Simulation summary

Within r2SCAN-L, InRuMg in Pmmm, No. 47 is found to have an average volume per atom of 20.5 A^3/atom.
PbCsCO3F in P-6m2, No. 187 was studied in vdW-DF2, where its average volume per atom equals 19.4 A^3/atom. In experiments on PbCsCO3F (P-6m2), the volume is 18.35 Å³/atom (293 K, diffraction).
Within r2SCAN+rVV10, Ir2Ti in Cmmm, No. 65 is found to have an average volume per atom of 14.4 A^3/atom.
Within PET-OMAD-S (machine-learned potential), Tl2SBr2Cl4 in I4/mmm, No. 139 is found to have an average volume per atom of 25.9 A^3/atom.
Within DFT-PBEsol, marcasite cobalt disulfide is found to have an average volume per atom of 13.6 A^3/atom. In experiments on CoS2 (Pa-3), the volume is 14.16 Å³/atom (295 K, diffraction).
Within DFT (LDA), Al5In2N4As3 in R3m, No. 160 is found to have an average volume per atom of 15.3 A^3/atom.
PdNO2Br6 in Cmmm (at 1.5 GPa) was studied in r2SCAN+D3(BJ), where its average volume per atom equals 23.8 A^3/atom.
Within DFT (LDA), B1 lead selenide (uniaxially strained by -2.4% along [111]) is found to have an average volume per atom of 27.3 A^3/atom. As measured, unstrained PbSe (Fm-3m) has a volume of 28.67 Å³/atom (298 K, diffraction).
HfScMg in P3m1, No. 156 was studied in HSE12, where its average volume per atom equals 23.6 A^3/atom.
Within DFT (r2SCAN), Ga2CaSiP2N2 in Fmm2, No. 42 is found to have an average volume per atom of 16.1 A^3/atom.
Within PET-OMat-S (machine-learned potential), CdHgSTe in Cm is found to have an average volume per atom of 31.3 A^3/atom.
Within r2SCAN+SOC, InTi2ZrB in P4/mmm, No. 123 is found to have an average volume per atom of 17.5 A^3/atom.
Cu2SiS2Te in Imm2, No. 44 was studied in PET-OMat-S+D3(BJ) (machine-learned potential), where its average volume per atom equals 19.6 A^3/atom.
Within PET-OMat-S (machine-learned potential), Al3P2As in Imm2, No. 44 (at p = 2 GPa) is found to have an average volume per atom of 21.2 A^3/atom.
SnTi3 in Pm-3m, No. 221 (+1.6% equibiaxial strain in (001)) was studied in WC, where its average volume per atom equals 17.4 A^3/atom.
Within SevenNet-0+D3(BJ) (machine-learned potential), Al2PAs in P3m1, No. 156 (uniaxially strained by +1.5% along [0001]) is found to have an average volume per atom of 21.6 A^3/atom.
Al5InN6 in P31m, No. 157 was studied in PET-OMAD-S+D3(BJ) (machine-learned potential), where its average volume per atom equals 11.0 A^3/atom.
GaAlAsBi in R3m, No. 160 was studied in PET-OMat-S (machine-learned potential), where its average volume per atom equals 28.4 A^3/atom.
Within SOGGA, RuNi2Al3 in P4/mmm is found to have an average volume per atom of 12.2 A^3/atom.
ZnCd4Se2Te3 in Imm2, No. 44 was studied in AM05, where its average volume per atom equals 31.5 A^3/atom.
SnCuSb2 in Cmmm, No. 65 was studied in mBEEF, where its average volume per atom equals 23.5 A^3/atom.
full-Heusler SnPd2Y (at p = 2.5 GPa) was studied in AM05, where its average volume per atom equals 18.4 A^3/atom. Experiment gives SnPd2Y (Fm-3m) at ambient pressure a volume of 18.96 Å³/atom (diffraction).
Within DFT-PBEsol, Co2YMg2 in I4/mmm, No. 139 is found to have an average volume per atom of 17.6 A^3/atom.
Within PET-OMAD-S (machine-learned potential), Na3ScO3 in Pm-3m is found to have an average volume per atom of 12.7 A^3/atom.
PtAgRbF6 in P312, No. 149 was studied in DFT-PBEsol, where its average volume per atom equals 19.2 A^3/atom.
Within PBEsol+D3(BJ), Li3K3P2 in R-3m, No. 166 is found to have an average volume per atom of 24.2 A^3/atom.
HfSe2Br2 in C2/m, No. 12 was studied in PET-OMAD-S+D3(BJ) (machine-learned potential), where its average volume per atom equals 24.4 A^3/atom.
Tl3ClBr2 in P-3m1, No. 164 was studied in TM, where its average volume per atom equals 34.8 A^3/atom.
PdB in I4_1/amd, No. 141 was studied in DFT (r2SCAN), where its average volume per atom equals 10.6 A^3/atom.
α-lithium oxide (uniaxially strained by +3% along [001]) was studied in hybrid DFT (HSE06), where its average volume per atom equals 8.1 A^3/atom. In experiments on unstrained Li2O (Fm-3m), the volume is 8.18 Å³/atom (diffraction).
Within DFT (LDA), AlGaIn2Te4 in C2, No. 5 is found to have an average volume per atom of 30.8 A^3/atom.
Al3GaPSb3 in Cm, No. 8 was studied in PET-OMat-S (machine-learned potential), where its average volume per atom equals 27.6 A^3/atom.